Computed values

crystal  space group  system  functional  remark  result  experiment
GeHgRb₂Se₄(100) surface  #82  3.9 Å slab  N12-SX  -  theoretical bandgap 2.38 eV  -
Ag₂GeMgTe₄  #121  neutral antisite germanium on the magnesium sublattice (Ge_Mg), 32-atom supercell, elemental reference states  HSE  doubtful: it includes the strain energy of another functional's geometry  formation energy E_f 2.60 eV  -
Ni6In2SnSb  P-6m2  Pt substituting for Ni (next to 2 In, 6 Ni and 3 Sb), 1 in 24  HSE  -  electronic density of states near the Fermi level (within about 0.4 eV) 0.404 states/eV per atom  -
Co₄NbW  #164  substitutional titanium impurity at the niobium site (Ti_Nb), on 1 of 6 sublattice sites  r2SCAN+SOC  doubtful: it includes the strain energy of another functional's geometry  substitution energy E_sub -0.32 eV  -
Rh2NiGa3  P4/mmm  neutral Rh vacancy, 24-atom cell  r²SCAN  -  electronic density of states near the Fermi level (within about 0.4 eV) 0.417 states/eV per atom  -
In₃PdZr₁₂  #123  -  HSE  -  formation enthalpy -0.24 eV per atom  -
C₃Nb₂Ta₃Ti  #156  -  r2SCAN+rVV10  -  electronic density of states near the Fermi level (within about 0.4 eV) 0.457 states/eV per atom  -
PPt₈Y₂  #8  neutral nitrogen at an interstitial site (Nᵢ), calculated in a cell of 33 atoms  r2SCAN+SOC  -  electronic density of states near the Fermi level (within about 0.4 eV) 0.428 states/eV per atom  -
LuS₂  #12  -  HSE  -  V/N 21.8 Å³/atom  -
V₅W₁₁  #123  neutral tungsten-site vacancy (v_W) (site 4 of 4), calculated in a cell of 32 atoms  SOGGA  -  electronic density of states near the Fermi level (within about 0.4 eV) 0.683 states/eV per atom  -
B2 RuTi  -  substitutional indium impurity at the titanium site (In_Ti), on 1 of 16 sublattice sites  r2SCAN+rVV10  doubtful: it includes the strain energy of another functional's geometry  substitution energy E_sub 1.25 eV  -
Ca₂Ge₄Pt₃Ta  #21  substitutional aluminum impurity at the germanium site (Al_Ge) (site 3 of 3), on 1 of 12 sublattice sites  HSE  -  substitution energy E_sub 0.74 eV  -
BeHgTe₃Zn(010) surface  #44  4.3 Å slab  r²SCAN  -  theoretical bandgap 1.84 eV  -
Ag3Al5  Cm  -  PET-OMat-S (machine-learned potential)  -  bulk modulus B0 83 GPa  -
LiRhS₂(101̄0) surface  #164  9.3 Å slab  TASK  -  E_vac − E_VBM 5.25 eV  -
ordered Cd₀.₈Zn₀.₂Te(100) surface  #82  20.2 Å slab  LDA  doubtful: it includes the strain energy of another functional's geometry  γ_surf 0.60 J m⁻²  -
GaTe (gallium telluride)  #166  -  r2SCAN+D3(BJ)  -  bulk modulus B0 25 GPa  GaTe (C2/m): bulk modulus = 30 GPa (lattice constants under pressure)
MoSi₂Ti₂  #127  neutral antisite titanium on the molybdenum sublattice (Ti_Mo), calculated in a cell of 40 atoms  GGA-PBEsol  -  electronic density of states near the Fermi level (within about 0.4 eV) 0.495 states/eV per atom  -
Au₂Se₄SiSr(010) surface  #23  7.7 Å slab  r²SCAN  -  EA 3.70 eV  -
AlHfNTi₂(110) surface  #63  6.0 Å slab  HSE  -  electronic density of states near the Fermi level (within about 0.2 eV) 0.696 states/eV per atom  -
LaZr₈  #139  neutral helium at an interstitial site (Heᵢ), calculated in a cell of 27 atoms  r2SCAN+SOC  -  electronic density of states near the Fermi level (within about 0.4 eV) 1.223 states/eV per atom  -
AsP₂Rb₂  #69  neutral rubidium-site vacancy (V_Rb) (8-fold site), calculated in a cell of 50 atoms  r²SCAN  -  average outward movement of the atoms coordinating the defect site 0.076 angstrom; displacement d_max of the most displaced host atom 0.174 angstrom  -
MoPd₇(100) surface  #139  9.7 Å slab  GGA-PBEsol  -  electronic density of states near the Fermi level (within about 0.2 eV) 1.050 states/eV per atom  -
TiS2  I41/amd  Te substituting for Ti, 1 in 8  MACE-MPA-0 (machine-learned potential)  -  substitution energy E_sub 3.87 eV  -